First-principles data

With PET-OMat-S+D3(BJ) (machine-learned potential), we obtain for AlTaCl8 (space group P2) a bulk modulus B of 7 GPa.

With DFT-PBEsol, we obtain for Li3PS4 (space group I-42m) (2.5 GPa) an a of 5.458 Å, a cell parameter along the c axis of 9.652 Å, a mass density of 2.079 g/cm³, an average distance from each atom to its closest neighbor of 2.164 Å, a shortest center-to-vertex distance in the P coordination polyhedron of 2.044 Å and a maximum first-shell bond length around phosphorus of 2.044 Å.

With PET-OMat-S (machine-learned potential), we obtain for Ru2CoNiSi8 (space group P2/m) (3 GPa) a volume of 13.9 Å³ per atom.

Calculations on CdFeC2O6 (space group R-3) with DFT-HSE06 yield a largest single-site spin moment (m_max) of 3.705 μB.

Calculations on Si2CGe (space group Pmn2_1) ((001) biaxial strain, ε = +1.5%) with DFT-PBEsol yield a volume of 15.0 Å³ per atom.

With DFT-PBE, we obtain for Pb2CdSe3 (space group P-3m1) a mass density of 7.606 g/cm³, an average distance from each atom to its closest neighbor of 2.996 Å, an a of 4.289 Å, a cell parameter along the c axis of 10.47 Å and an average Se-site bond length (6 nearest neighbors) of 3.032 Å.

With DFT-PBEsol, we obtain for w-BN (space group P6_3mc) ((11-20) biaxial strain, ε = -1.6%) (remark: without LO-TO splitting) a maximum zone-center phonon frequency (no LO-TO splitting) of 1141 cm-1. Experiment gives unstrained BN (hexagonal layered (h-BN), P63/mmc) a highest zone-centre phonon of 1365 cm⁻¹ (powder, Raman spectroscopy).

Calculations on MgInAlO4 (space group R3m) (+2% uniaxial strain along [1-100], other dimensions held) with SevenNet-0 (machine-learned potential) yield a lowest optical-branch frequency at the BZ center (negative for an imaginary mode) of 110.7 cm-1.

With SevenNet-0 (machine-learned potential), we obtain for Pt7PdGeSi7 (space group Pm) (uniaxially strained by +0.75% along [001]) a volume of 15.6 Å³ per atom.

With DFT-PBE, we obtain for In3GaPSb3 (space group Pmm2) an E_f of -0.11 eV/atom.

With rev-vdW-DF2, we obtain for CoNi4Cu5 (space group P-6m2) ((0001) biaxial strain, ε = -2.25%) (remark: doubtful) a volume of 10.7 Å³ per atom.

Calculations on TiTaGeSi3 (space group C222) ((010) biaxial strain, ε = -4.5%) with r2SCAN+rVV10 yield a density of states within about 0.4 eV of the Fermi energy of 0.279 states/eV per atom, a total energy per atom referenced to zero strain of 102.2 meV per atom and a mean in-plane normal stress in the tension-positive convention of -26.78 GPa.

Calculations on Mg2Cd2S3Se (space group Cmmm) ((010) biaxial strain, ε = -2%) with HSE03 yield a calculated smallest valence-to-conduction band gap at the same k-point of 0.874 eV.

With PBE+D3(BJ), we obtain for Bi4S3Te3 (space group R3m) (-0.5% biaxial strain in the (0001) plane) a strain perpendicular to the (0001) plane of 0.565 %.

Calculations on a two-dimensional crystal of PtTe2 with DFT-PBE yield an in-plane ⟨Y2D⟩ of 60.24 N/m.

With PBE+U, we obtain for Cs2Ni2As2O7 (space group Imm2) an E_f of -1.47 eV/atom.